How well do first-principles methods describe Tb3Ga5O12 garnet?

Density: calculated: r2SCAN meta-GGA 7.26 g/cm³; DFT (PBEsol) 7.256 g/cm³ | measured: 7.13 g/cm³ (garnet, single crystal)
Lattice constant a: calculated: DFT (PBEsol) 12.3 Å | measured: 12.355 Å; 12.35 Å (powder X-ray diffraction); 12.34 Å (garnet)
C44: calculated: r2SCAN meta-GGA 93.7 GPa; SevenNet-0 (machine-learned potential) 77.4 GPa | measured: 96.7 GPa (single crystal, 1.4 K, ultrasound velocity)